Computed values

rVV10 gives GeF$_{4}$ [No. 217] (at p = 2 GPa) (remark: without LO-TO splitting) a top optical phonon of 706 cm-1.

r²SCAN+rVV10 predicts that chalcopyrite ZnSiAs$_{2}$ (at p = 2 GPa) has a volume of 21 Å³/atom.

r2SCAN predicts that PtCuAl$_{2}$ [No. 225] has a bulk modulus of 173 GPa.

As measured, MgTe (P63mc) has a volume of 33.00 Å³/atom (diffraction). rev-vdW-DF2 gives MgTe [No. 129] a volume of 31 Å³/atom.

SG4 gives Mg$_{3}$Cu$_{2}$In [No. 123] a lowest optical phonon at the zone centre (negative if imaginary) of 65.54 cm⁻¹.

HSE06 predicts that Mo$_{4}$Al$_{3}$Pt [No. 42] has a density of states within about 0.2 eV of the Fermi level of 0.375 states/eV per atom.

PBEsol gives Ca$_{2}$ScN$_{3}$ [No. 71] a shear modulus (Hill average) of 58.56 GPa, a Young's modulus (Hill average) of 151.4 GPa, a Poisson's ratio (Hill average) of 0.293, a longitudinal speed of sound in a polycrystal of 7.605 km/s, a transverse speed of sound in a polycrystal of 4.115 km/s and an elastic Debye temperature of 576.0 K.

optB88-vdW predicts that ZrTiSe$_{3}$S$_{3}$ [No. 6] has a mean electron mass of 0.50 m_e.